DFT results

According to r2SCAN+SOC, hexagonal rubidium dichloroiodate (P6₃/mmc) has a theoretical minimum direct band gap of 2.264 eV.
According to mBJ, In4AlN5 (Imm2) (+2.4% uniaxial strain along [010], other dimensions held) has a theoretical minimum direct band gap of 0.939 eV.
According to r2SCAN+rVV10, orthorhombic stannous sulfide (Cmc2₁) ((001) plane strained biaxially by -4.5%) has a theoretical minimum direct band gap of 1.518 eV. Experiment gives unstrained SnS (orthorhombic puckered-layer (Pmcn), Pnma) a smallest direct gap of 1.28 eV (300 K, polarized reflection/transmission).
At the RS-DDH level, monoclinic BeCu₂BrCl₃ (Cm) ((010) plane strained biaxially by -0.8%) shows a theoretical minimum direct band gap of 4.895 eV.
According to MS-B86bl, Ba2In2O5 (Ima2) (+1% biaxial strain in the (001) plane) has a theoretical minimum direct band gap of 1.038 eV. In experiments on Ba2In2O5 (Ima2), the optical gap is 2.94 eV (at an unstated temperature, by diffuse reflectance spectroscopy, on a polycrystal).
According to DFT (LDA), CsHSe (Ama2) has a theoretical minimum direct band gap of 2.580 eV.
According to DFT-HSE06, tetragonal ordered Mg₀.₅Cd₀.₂₅Zn₀.₂₅O (P4̄m2) (uniaxially strained by +1% along [001]) has a theoretical minimum direct band gap of 2.911 eV.
At the DFT-HSE06 level, CaP3 (C2/m) (on the lattice of BaP3) shows a theoretical minimum direct band gap of 1.672 eV.